{"formula": "Cu2S", "sg": "P43212", "case": "temperature: 300", "xc": "DFT-PBEsol", "largest principal value of the PBEsol BTE lattice thermal conductivity tensor at 300 K [W/(m K)]": 1.53, "average κ_L at 300 K without isotope scattering (PBEsol, phonon BTE) [W/(m K)]": 1.43, "four-phonon scattering fraction for heat-carrying phonons at 300 K (BTE, PBEsol) [%]": 11.7, "MFP above which phonons contribute half of κ_L at 300 K from the Boltzmann transport equation with PBEsol [nm]": 15.8, "κ_L along a at 300 K (PBEsol, phonon BTE) [W/(m K)]": 1.53, "PBEsol phonon thermal conductivity in the b direction at 300 K from Boltzmann transport theory [W/(m K)]": 1.53, "experiment": "Cu2S (phase not stated): thermal conductivity 0.00418 W/(cm K) (293.2 K, electrical conductivity 370 S/cm)"}
{"formula": "cuprite (Cu2O)", "case": "temperature: 300, grain: 50", "xc": "DFT-PBEsol", "largest principal value of the PBEsol BTE lattice thermal conductivity tensor at 300 K [W/(m K)]": 2.92, "average κ_L at 300 K without isotope scattering (PBEsol, phonon BTE) [W/(m K)]": 2.95, "four-phonon scattering fraction for heat-carrying phonons at 300 K (BTE, PBEsol) [%]": 28.2, "MFP above which phonons contribute half of κ_L at 300 K from the Boltzmann transport equation with PBEsol [nm]": 5.2, "κ_L along a at 300 K (PBEsol, phonon BTE) [W/(m K)]": 2.92, "PBEsol phonon thermal conductivity in the b direction at 300 K from Boltzmann transport theory [W/(m K)]": 2.92, "experiment": "thermal conductivity 5.6 W/(m K) (single crystal, 300 K)"}
{"formula": "CuBe18BSe20", "sg": "P-42m", "case": "temperature: 300", "xc": "DFT-PBEsol", "largest principal value of the PBEsol BTE lattice thermal conductivity tensor at 300 K [W/(m K)]": 45.47, "average κ_L at 300 K without isotope scattering (PBEsol, phonon BTE) [W/(m K)]": 52.54, "four-phonon scattering fraction for heat-carrying phonons at 300 K (BTE, PBEsol) [%]": 6.0, "MFP above which phonons contribute half of κ_L at 300 K from the Boltzmann transport equation with PBEsol [nm]": 204.8, "κ_L along a at 300 K (PBEsol, phonon BTE) [W/(m K)]": 45.47, "PBEsol phonon thermal conductivity in the b direction at 300 K from Boltzmann transport theory [W/(m K)]": 45.47}
{"formula": "IrPTe", "sg": "Pca21", "case": "temperature: 300", "xc": "DFT-PBEsol", "largest principal value of the PBEsol BTE lattice thermal conductivity tensor at 300 K [W/(m K)]": 36.92, "average κ_L at 300 K without isotope scattering (PBEsol, phonon BTE) [W/(m K)]": 37.87, "four-phonon scattering fraction for heat-carrying phonons at 300 K (BTE, PBEsol) [%]": 5.1, "MFP above which phonons contribute half of κ_L at 300 K from the Boltzmann transport equation with PBEsol [nm]": 137.3, "κ_L along a at 300 K (PBEsol, phonon BTE) [W/(m K)]": 34.72, "PBEsol phonon thermal conductivity in the b direction at 300 K from Boltzmann transport theory [W/(m K)]": 30.78}
{"formula": "AlN", "sg": "F-43m", "case": "temperature: 300, grain: 20", "xc": "DFT-PBEsol", "largest principal value of the PBEsol BTE lattice thermal conductivity tensor at 300 K [W/(m K)]": 288.81, "average κ_L at 300 K without isotope scattering (PBEsol, phonon BTE) [W/(m K)]": 289.12, "four-phonon scattering fraction for heat-carrying phonons at 300 K (BTE, PBEsol) [%]": 2.4, "MFP above which phonons contribute half of κ_L at 300 K from the Boltzmann transport equation with PBEsol [nm]": 165.2, "κ_L along a at 300 K (PBEsol, phonon BTE) [W/(m K)]": 288.81, "PBEsol phonon thermal conductivity in the b direction at 300 K from Boltzmann transport theory [W/(m K)]": 288.81, "experiment": "AlN (2H, P63mc): thermal conductivity 2.85 W/(cm K)"}
{"formula": "ZnGa2GeN4", "sg": "I-42m", "case": "temperature: 300, grain: 20", "xc": "DFT-PBEsol", "largest principal value of the PBEsol BTE lattice thermal conductivity tensor at 300 K [W/(m K)]": 92.23, "average κ_L at 300 K without isotope scattering (PBEsol, phonon BTE) [W/(m K)]": 98.64, "four-phonon scattering fraction for heat-carrying phonons at 300 K (BTE, PBEsol) [%]": 3.8, "MFP above which phonons contribute half of κ_L at 300 K from the Boltzmann transport equation with PBEsol [nm]": 364.4, "κ_L along a at 300 K (PBEsol, phonon BTE) [W/(m K)]": 87.55, "PBEsol phonon thermal conductivity in the b direction at 300 K from Boltzmann transport theory [W/(m K)]": 87.55}
{"formula": "Ag2CdP8", "sg": "P21/c", "case": "temperature: 300", "xc": "DFT-PBEsol", "largest principal value of the PBEsol BTE lattice thermal conductivity tensor at 300 K [W/(m K)]": 0.98, "average κ_L at 300 K without isotope scattering (PBEsol, phonon BTE) [W/(m K)]": 0.80, "four-phonon scattering fraction for heat-carrying phonons at 300 K (BTE, PBEsol) [%]": 20.5, "MFP above which phonons contribute half of κ_L at 300 K from the Boltzmann transport equation with PBEsol [nm]": 7.7, "κ_L along a at 300 K (PBEsol, phonon BTE) [W/(m K)]": 0.69, "PBEsol phonon thermal conductivity in the b direction at 300 K from Boltzmann transport theory [W/(m K)]": 0.78}